Computed values

We ran hybrid DFT (HSE06) on Pb5Te2I6 (space group C2/m) and found that its calculated band gap is 1.46 eV.
We ran B3PW91 on germane (space group I-43m, #217) and found that its calculated band gap is 9.67 eV.
When As1 Sc4 Te2 Ti1 (space group P2/m, #10) is calculated with DFT-PBEsol (remark: not the ground state), the calculated band gap is 0.00 eV.
When Si2 Ti1 Zr1 (space group Pmm2, #25) (pressurized to 6 GPa) is calculated with DFT (LDA), the calculated band gap is 0.00 eV.
When MgZn2Te3 (space group Cc) is calculated with DD-RSH-CAM, the calculated band gap is 2.71 eV.
We ran hybrid DFT (HSE06) on Ag1 As2 Au1 K2 Rb2 (space group Pm, #6) and found that its calculated band gap is 1.73 eV.
When Co7 Cu1 Nb3 Ti1 (space group R3m, #160) (-1.5% axial strain in the [11-20] direction) is calculated with DFT (r2SCAN), the calculated band gap is 0.00 eV.
In the lab, InAgO2 (R-3m) shows an optical gap of 2.1 eV (from a Tauc plot, at an unstated temperature, by diffuse reflectance, on a powder). When 2H-InAgO2 is calculated with HSEsol, the calculated band gap is 1.57 eV.
When Co2 Te1 (space group Cmcm, #63) is calculated with HISS, the calculated band gap is 0.00 eV.
We ran DFT-PBEsol on Ge1 Pu1 (space group Pnma, #62) (biaxially strained by +1.5% in the (100) plane) and found that its calculated band gap is 0.00 eV.
We ran DFT-PBEsol on Cs1 I2 K1 O6 (space group Pm, #6) (biaxially strained by -0.75% in the (001) plane) and found that its calculated band gap is 2.26 eV.
When MoAg7 (space group I4/mmm) is calculated with DFT-PBEsol (remark: not the ground state), the calculated band gap is 0.00 eV.
When Mo1 N2 Ta3 (space group P3m1, #156) ((0001)-plane biaxial strain: +3%, cell clamped out of plane) is calculated with rMS-RPBEl, the calculated band gap is 0.00 eV.
When Cd2 Hg3 S6 Zn1 (space group Cm, #8) (pressurized to 8 GPa) is calculated with SOGGA11-X, the calculated band gap is 3.34 eV.
We ran CAM-B3LYP on C12H8AuN5O3 (space group C2, #5) and found that its calculated band gap is 6.02 eV.
When As2 Cu2 Ge1 Hf2 Si1 (space group P-4m2, #115) is calculated with hybrid DFT (HSE06), the calculated band gap is 0.00 eV.